{"compound": "lead selenide", "space_group": "Cmcm", "method": "rev-vdW-DF2", "energy relative to the rock-salt phase [meV atom⁻¹]": 45.48}
{"compound": "ZrTaSe2Te2", "space_group": "P2/m", "method": "SevenNet-l3i5 (machine-learned potential)", "remark": "doubtful: it relaxed to a cell whose proportions differ from the given one's by over 8%", "E_f [eV per atom]": -0.80}
{"compound": "In3PBi2", "space_group": "P3m1", "method": "GGA-PBEsol", "bulk modulus B [GPa]": 42}
{"compound": "SrNi2Sb2", "space_group": "P-4m2", "method": "GGA-PBE", "E_f [eV per atom]": -0.17}
{"compound": "Ta2SiS2", "space_group": "R-3m", "system": "-0.5% biaxial strain parallel to (0001)", "method": "PBE+D3(BJ)", "V/N [Å3/atom]": 18.1}
{"compound": "Cd6S5Se", "space_group": "P3m1", "system": "-0.8% biaxial strain in the (10-10) plane", "method": "GGA-PBEsol", "V/N [Å3/atom]": 25.0}
{"compound": "silver chromite", "space_group": "C2/m", "method": "r²SCAN", "V/N [Å3/atom]": 11.9, "experiment": "AgCrO2 (R-3m): volume = 11.90 Å³/atom (diffraction)"}
{"compound": "PtPb4", "space_group": "Ccce", "method": "GGA-PBE", "V/N [Å3/atom]": 29.3, "experiment": "PtPb4 (P4/nbm): volume = 26.55 Å³/atom (diffraction)"}
{"compound": "Hf2TiSiO8", "space_group": "I-4m2", "method": "GGA-PBE", "D_calc [g/cm³]": 6.661, "mean distance to the closest neighbouring atom [Å]": 1.792, "cell length a [Å]": 6.714, "cell parameter along the c axis [Å]": 6.203, "average distance from the Ti site to its 4 nearest neighbors [Å]": 1.800}
{"compound": "cadmium sulphide", "space_group": "P63/mmc", "method": "revPBE", "bulk modulus B [GPa]": 69, "experiment": "CdS (wurtzite, P63mc): bulk modulus = 62 GPa (298 K)"}
{"compound": "TaSi3Ge4", "space_group": "P-43m", "method": "GGA-PBE", "lowest zone-center optical phonon frequency (negative if imaginary) [cm⁻¹]": 65.01}
{"compound": "TiFe", "space_group": "Pm-3m", "system": "+2.4% biaxial strain parallel to (001)", "method": "GGA-PBE", "remark": "doubtful", "D(E) averaged from about 0.2 eV below to about 0.2 eV above E_F [states/eV per atom]": 0.321}